With HSE, we obtain for a (100)-oriented tetragonal Mg2Zn3S4Se surface [No. 119] (5.8-Å-thick slab) a theoretical band gap of 3.2 eV.
Calculations on the (10-10) surface of SrAu2AgZn2 [P-3m1] (3.9 Å film) with HSE yield a work function of 4.3 eV.
Experiment gives Na (Im-3m) a work function of 2.75 eV (very pure sample). With WC, we obtain for the (111) surface of Na [Im-3m] (14.5 Å film) a work function of 2.6 eV.
With GGA-PBEsol, we obtain for Si substituting for Ga (site 4 of 5) in Ga5AlP2As4 [Pmm2] (1 in 10) a substitution energy of 1.3 eV.
Calculations on a (0001)-oriented D019 Co3Pt surface (6.1-Å-thick slab) with r²SCAN yield a magnetic moment of 1.6 μB per atom.
Calculations on hexagonal GeSi2C2Sn [No. 186] with LDA (remark: doubtful) yield a density of states within about 0.4 eV of the Fermi level of 0.122 states/eV per atom.
With HSE06+D3, we obtain for a sheet of Sn3S5Se [P31m] (2 layers) an electron effective mass of 0.35 electron masses.
Calculations on the (11-20) surface of Mg4PtSi2 [R-3m] (11.0 Å film) with MVS yield a work function of 4.0 eV.
Calculations on monoclinic NiCu2AgAl [No. 6] with MS-B86bl (remark: doubtful: it includes the strain energy of another functional's geometry) yield an energy of mixing from NiCu3Al and NiAg3Al in the R3m structure of 40.21 meV/atom.
With r²SCAN, we obtain for a (110)-oriented tetragonal RhPt surface [No. 129] (7.7-Å-thick slab) a work function of 5.4 eV.
With PET-OMat-S (machine-learned potential), we obtain for a Co-on-Ru substitution (14-fold site) in orthorhombic Ru3AuAl4 [No. 47] (1 in every 12 substituted) a substitution energy of 0.5 eV.
With HSE, we obtain for a neutral vacancy on the Mo sublattice (site 1 of 4) in cubic Nb3Mo13 [No. 221] (32-atom supercell) (remark: doubtful) a density of states within about 0.4 eV of the Fermi level of 0.534 states/eV per atom.
Calculations on monoclinic Pd3Au8 [No. 12] with HSE yield a theoretical band gap of 0.0 eV.
Calculations on a Nb-on-Ti substitution in rhombohedral Ti2V3Fe [No. 166] (dopant: Nb, 25%) with HSE yield a density of states within about 0.4 eV of the Fermi level of 0.460 states/eV per atom.
Calculations on hexagonal BaSi4O9 [No. 188] with r²SCAN yield a theoretical widest gap near the Fermi level of 5.044 eV and a theoretical gap between filled and empty levels of 5.044 eV.
Calculations on monoclinic FeCoRh2As4 [No. 9] with PET-OMat-S (machine-learned potential) yield a shear modulus (Hill average) of 63.45 GPa, a Young's modulus (Hill average) of 166.9 GPa, a highest zone-centre vibration of the computed cell of 289.9 cm⁻¹, an energy of mixing from CoRhAs2 and FeRhAs2 in the Pmn21 structure of -4.211 meV/atom, a Poisson's ratio (Hill average) of 0.315 and a longitudinal speed of sound in a polycrystal of 5.189 km/s.
Measurements on bulk Ni2B (I4/mcm) find a band gap of 0 eV (metallic, no gap). With HSE12, we obtain for the (001) surface of Ni2B [Pnma] (9.3 Å film) a theoretical band gap of 0.0 eV.
With HSE, we obtain for monoclinic MgZn2Cd2HgTe6 [No. 8] a theoretical band gap of 1.6 eV.
With MACE-MPA-0 (machine-learned potential), we obtain for orthorhombic NiSnSb [No. 31] (remark: doubtful: it relaxed to a cell whose proportions differ from the given one's by over 8%; without LO-TO splitting) a highest zone-center phonon of 229 cm⁻¹.
Calculations on hexagonal Mo2Ru3Ni [No. 187] with GGA-PBEsol yield a bulk modulus of 286 GPa.
With r²SCAN, we obtain for a (100)-oriented tetragonal LuZnSn2 surface [No. 129] (4.3-Å-thick slab) a surface energy of 0.7 J/m².
Calculations on the (001) surface of ThCrS3 [Pnma] (8.8 Å film) with r²SCAN (remark: not the ground state) yield an electron affinity of 4.2 eV.
Calculations on a (11-20)-oriented trigonal FrK2H3 surface [No. 164] (4.1-Å-thick slab) with mTASK (remark: doubtful) yield a theoretical smallest direct gap of 3.855 eV.
Calculations on a (110)-oriented cubic MnRhCoSi surface [No. 216] (4.1-Å-thick slab) with HSE yield a density of states within about 0.2 eV of the Fermi level of 0.369 states/eV per atom, a spin polarisation near the Fermi level of -21.11 % and a largest spin moment on one atom of 4.227 μB.
With LDA, we obtain for rhombohedral BiAlO3 [R3c] (remark: doubtful: it includes the strain energy of another functional's geometry) a formation energy of -2.3 eV per atom.
With r²SCAN, we obtain for a Rb-on-Cs substitution in tetragonal Cs2NaFeBr6 [No. 139] (1 in every 6 substituted) (remark: not the ground state) a lattice constant a of 7.730 Å, a lattice constant c of 10.93 Å, a mean distance from the doped site to its 12 nearest neighbours of 3.849 Å and a change in volume per atom of -0.516 %.
Calculations on trigonal Co2Pd3Ni [No. 156] with GGA-PBEsol (remark: without LO-TO splitting) yield a highest zone-center phonon of 315 cm⁻¹.
Calculations on the (010) surface of Sr2IrGa2 [C2/m] (8.7 Å film) with GGA-PBEsol yield a work function of 3.1 eV.
Calculations on a neutral vacancy on the Ga sublattice (site 4 of 4) in monoclinic In3Ga4AlSb8 [No. 8] (48-atom supercell) with HSE (remark: doubtful: a hybrid seldom loses a moment, so this one has probably kept a false state from its start) yield a theoretical gap between filled and empty levels of 0.000 eV, a net spin moment of the cell of 0.000 μB and a largest spin moment on one atom of 0.000 μB.
Calculations on a (101)-oriented tetragonal Ta5Cu4Ge4 surface [No. 87] (3.4-Å-thick slab) with HSE yield a theoretical band gap of 0.0 eV.
Experimentally, PuSi (Pnma) has a saturation moment per atom of 0.165 μB (saturation magnetisation). With GAM, we obtain for orthorhombic PuSi [No. 62] a magnetic moment of 3.0 μB per atom.
Calculations on triclinic Pd8Al7Ir [No. 1] (far configuration) with r²SCAN (remark: doubtful: the average over energy may be far from the value at the Fermi level itself, and can even change the other way) yield a density of states within about 0.4 eV of the Fermi level of 0.377 states/eV per atom.